DFT results

GGA-PBE predicts that filled skutterudite Fe4BaSb12 has a density of states within about 0.4 eV of the Fermi level of 0.526 states/eV per atom, a spin polarisation near the Fermi level of -55.00 % and a largest spin moment on one atom of 0.490 μB.
GGA-PBE predicts that CaMg2Sb2 in P-3m1 (-0.5% uniaxial strain along [11-20]) has a volume of 28.8 Å³ per atom. In the lab, unstrained CaMg2Sb2 (P-3m1) shows a volume of 28.51 Å³/atom (diffraction).
GGA-PBEsol gives Co12NbTi3 in #65 (at a pressure of 10 GPa) a lattice constant a of 6.982 Å, a lattice constant b of 9.888 Å, a lattice constant c of 4.942 Å, a density of 9.187 g/cm³, a mean distance to the nearest neighbour of 2.452 Å and a shortest distance from Co to its first shell of neighbours of 2.449 Å.
PET-OMAD-S (machine-learned potential) gives SnInLi in #194 a lowest optical phonon at the zone centre (negative if imaginary) of 45.82 cm⁻¹.
rev-vdW-DF2 predicts that WTaSe4 in #187 (under biaxial strain of +0.5% in the (0001) plane) has a lattice constant a of 3.393 Å, a lattice constant c of 12.95 Å, a density of 8.760 g/cm³, a mean distance to the nearest neighbour of 2.579 Å, a shortest distance from Ta to its first shell of neighbours of 2.594 Å and a longest distance from Ta to its first shell of neighbours of 2.594 Å. As measured, unstrained W0.50Ta0.50Se2 (alloy, CdCl2 type, R-3m) has a density of 8.999 g/cm³ (powder, X-ray density).
PET-OMat-S (machine-learned potential) predicts that ZnCd3Te2Se2 in #6 (under biaxial strain of -0.75% in the (001) plane) has an energy relative to the unstrained cell of 0.736 meV/atom and a mean in-plane stress, positive in tension of -0.512 GPa.
vdW-DF2 gives ReScCaSrO6 in #216 a net magnetic moment of 0.08 μB per atom.
GGA-PBEsol gives alpha-AlLiO2 in #166 (-0.5% [0001] uniaxial strain) an energy relative to the unstrained cell of 0.235 meV/atom and a uniaxial stress, positive in tension of -1.282 GPa.